DFT results

DFT-LDA run on Mg-Hf-Ni-Zn compound MgHfNiZn in F-43m, #216 finished: frequency of the lowest Γ-point optical mode (negative values denote imaginary frequencies) = 121.6 1/cm
PET-OMat-S (machine-learned potential) run on Mg-Cu-Pd compound MgCuPd2 in P4/mmm, #123 finished: ΔEf = -0.5 eV per atom
PBEsol+D4 run on ceria (CeO2) in Fm-3m, #225, under +1.5% shear between [001] and [110] (remark: without LO-TO splitting) finished: top zone-centre optical mode = 441 1/cm; vs lab value: unstrained CeO2 (cubic fluorite, Fm-3m): highest zone-centre phonon 464 cm⁻¹ (ceramic, 300 K, Raman scattering)
r2SCAN meta-GGA run on zinc blende MgSe in F-43m, #216, pressurized to 1.5 GPa finished: bulk modulus K = 56 GPa; vs lab value: MgSe (Fm-3m): bulk modulus 62.8 GPa (powder, energy-dispersive X-ray diffraction under pressure)
DFT (PBEsol) run on Mg4HgSeTe4 in Imm2 finished: orientationally averaged effective hole mass (harmonic average) = 0.335 m₀, ω_max(Γ) of the simulation cell = 281.1 1/cm
DFT (PBEsol) run on Ti3Mo3Sb2 (titanium molybdenum antimonide) in R32, #155 finished: ΔEf = -0.4 eV per atom
BEEF-vdW run on Al4NAs2Sb in I-4, #82 finished: volume per atom = 21 Å³/atom
DFT (PBEsol) run on Sc2InAl3N6 in P-3m1 finished: elastic stiffness constant C13 = 94.44 GPa, elastic stiffness constant C33 = 497.8 GPa, elastic stiffness constant C44 = 136.6 GPa, isotropic Poisson ratio (VRH) = 0.226, polycrystalline longitudinal elastic wave velocity vl = 9.149 km/s, transverse sound velocity vt of the polycrystalline aggregate = 5.442 km/s
B1WC run on Bi2O2Se in I4/mmm, #139, under biaxial strain of -1.5% in the (110) plane finished: calculated lowest direct band-gap energy E_dir = 2.343 eV, strain energy = 5.392 meV/atom, mean in-plane stress (negative in compression) = -3.065 GPa
r2SCAN meta-GGA run on Ba2Cu3AgO4 (barium copper silver oxide) in C2/m, #12, -2% uniaxial strain parallel to [010] finished: volume per atom = 17 Å³/atom
DFT (PBEsol) run on ScAl3N4 (scandium aluminum nitride) in R3m, #160 finished: ε(0) = 10; vs lab value: Al0.75Sc0.25N (wurtzite, P63mc): static permittivity 12.5 (film, along c, impedance spectroscopy)
HISS run on Ti2Se (titanium selenide) in P63/mmc, #194 finished: volume per atom = 17 Å³/atom; vs lab value: Ti2Se (Pnnm): volume 16.46 Å³/atom (diffraction)
r2SCAN meta-GGA run on Co-Rh-Al compound Co2RhAl3 in Cmmm, #65 finished: ΔEf = -0.7 eV per atom
SCAN+rVV10 run on Ag-Cu-Al compound AgCu2Al in I4/mmm, #139 finished: volume per atom = 13 Å³/atom
r²SCAN+rVV10 run on 3R-MoSe2 in R3m (remark: doubtful) finished: κL along the c axis at 300 K = 2.664 W/m·K; vs lab value: MoSe2 (P63/mmc): thermal conductivity 2.5 W/(m K) (along c, 295 K, time-domain thermoreflectance)
HSE06 hybrid DFT run on Nb-Ru-Pt-Pd compound NbRuPtPd in Pmmm, #47 finished: electronic DOS in a window of about ±0.2 eV centered on the Fermi energy = 0.535 states/eV per atom, ⟨vF⟩ = 4.392 10⁵ m/s
HSE06 hybrid DFT run on Hf3CN2 in Immm, #71 finished: frequency of the lowest Γ-point optical mode (negative values denote imaginary frequencies) = 136.9 1/cm
MACE-MPA-0 (machine-learned potential) run on ScCuSe2 in P-421m finished: volume per atom = 20 Å³/atom
HSE06 hybrid DFT run on Ta-Co compound Ta2Co in I4/mcm, #140, under biaxial strain of -2% in the (001) plane finished: calculated energy band gap = 0.0 eV; vs lab value: unstrained Ta2Co (C16, I4/mcm): band gap 0 eV (a metal, no gap)
r2SCAN meta-GGA run on CdTiO3 (cadmium titanium oxide) in Cmc21, #36, fixed ZnTiO3 cell (remark: without LO-TO splitting) finished: top zone-centre optical mode = 762 1/cm; vs lab value: unstrained CdTiO3 (R-3): highest zone-centre phonon 694 cm⁻¹ (powder, Raman spectroscopy)
HISS run on Sr2CdAs2 (strontium cadmium arsenide) in Cmc21, #36 finished: volume per atom = 29 Å³/atom; vs lab value: volume 28.52 Å³/atom (150 K, diffraction)
r2SCAN meta-GGA run on Y2AlGaN4 in C2/m finished: ε(0) = 40
HSE06 hybrid DFT run on CsZnP in P-6m2 finished: calculated lowest direct band-gap energy E_dir = 1.443 eV
PBE0-1/3 run on B2PAs in I-42d, #122, under biaxial strain of +1.6% in the (100) plane finished: calculated energy band gap = 2.8 eV